DFT results

When Mg2SnZn9O12 in No. 157 is calculated with MACE-MPA-0 (machine-learned potential), the shear modulus (Hill average) is 24.56 GPa, the Young's modulus (Hill average) is 68.68 GPa, the highest zone-centre vibration of the computed cell is 539.2 cm⁻¹, the energy of mixing from MgZn3O4 and SnZn3O4 in the P3m1 structure is 20.52 meV/atom, the Poisson's ratio (Hill average) is 0.399 and the longitudinal speed of sound in a polycrystal is 5.346 km/s.
We ran r²SCAN+D3(BJ) on a sheet of Hf2SSe3 in Pm (1 layer) and found that its hole mass (harmonic mean over directions) is 0.208 m_e.
When P_Se in 1T-PtSe2 ((0001)-oriented, in-plane biaxial strain of +1.6%, 1 of 18 sites doped) is calculated with SevenNet-0 (machine-learned potential) (remark: doubtful: it includes the strain energy of another functional's geometry), the substitution energy is 0.15 eV.
We ran PET-OMat-S (machine-learned potential) on the (001) surface of Ni2GeSi in P21 (4.6 Å film) and found that its surface energy is 0.65 J/m².
When Na6ZnGe2(010) surface in No. 12 (5.2 Å thin film) is calculated with PBEsol, the surface energy is 0.33 J/m².
When neutral O_i in Au in No. 225 (simulation box of 27 atoms) is calculated with PBEsol, the largest shift of a host atom is 0.288 Å.
When a (101) film of RbInTe2 (about 8 Å thick, with Au for the outermost Rb) is calculated with HSEsol, the calculated band gap is 1.85 eV.
We ran HSEsol on Hf3ZrSe8 in No. 12 and found that its calculated widest gap near the Fermi level is 0.748 eV and its calculated gap between filled and empty levels is 0.748 eV.
When a nanosheet of Ga2TeSe in No. 160 (2-layer) is calculated with LDA, the cleavage energy is 0.17 J/m².
When Pt2STe2Se in No. 156 is calculated with PBE+D3(BJ), the formation energy is -0.39 eV per atom.
When a nanosheet of TaSeSI2 is calculated with PBEsol, the ionization potential is 4.96 eV.
When Si3Ge5 in No. 215 is calculated with LDA, the bulk modulus is 83 GPa.
We ran PBEsol on AgAlTe2 in No. 156 and found that its formation energy is -0.18 eV per atom.
When neutral Se_i in SeS2 in No. 5 (24-atom cell, Se-rich growth conditions) is calculated with PBE+D3(BJ), the formation energy is 1.03 eV.
We ran HSE06 on rhombohedral CrCl3 in R-3 and found that its largest spin moment on one atom is 3.007 μB. When it is measured, the ordered moment is 2.86 μB (single crystal, for Cr, 5.5 K, single-crystal neutron diffraction).
We ran LAK on Hf2CN in No. 166 and found that its density of states within about 0.4 eV of the Fermi level is 0.214 states/eV per atom.
We ran EAM (force field) on the (100) surface of NiCu in C2/m (6.2 Å film) and found that its surface energy is 1.87 J/m².
We ran r2SCAN on Cd_Cu (6-fold site) in Ca3Cu8 in No. 229 (3.12% Cd doping) and found that its calculated gap between filled and empty levels is 0.000 eV.
When NiPdSi(110) surface in No. 216 (9.8 Å thin film) is calculated with PBE, the density of states within about 0.2 eV of the Fermi level is 0.483 states/eV per atom.
When Mg2AsCl(11-20) surface in No. 160 (6.5 Å thin film) is calculated with LAK, the ionization potential is 4.79 eV.
When the (10-10) surface of SnGe in P63mc (7.4 Å film, hydrogen-capped) is calculated with LDA, the distance between the film's outermost nuclei other than H is 4.846 Å and the shortest distance between two atoms other than H is 2.597 Å.
We ran PBE on LuGe2NbO8 in No. 119 (remark: doubtful) and found that its hole mass (harmonic mean over directions) is 1.428 m_e.
We ran PBE on a (110) slab of orthorhombic tridymite (SiO2) in No. 20 (4.4 Å thin film) (remark: doubtful: it includes the strain energy of another functional's geometry) and found that its surface energy is 0.55 J/m². When SiO2 (phase not stated) is measured, the mean surface energy is 0.2577 J/m² (powder, filler surface in air, sum of dispersion and polar components, gravimetric wetting measurement).
When the (110) surface of BaCuInH6 in F-43m (8.1 Å film) is calculated with PBEsol, the work function is 3.81 eV.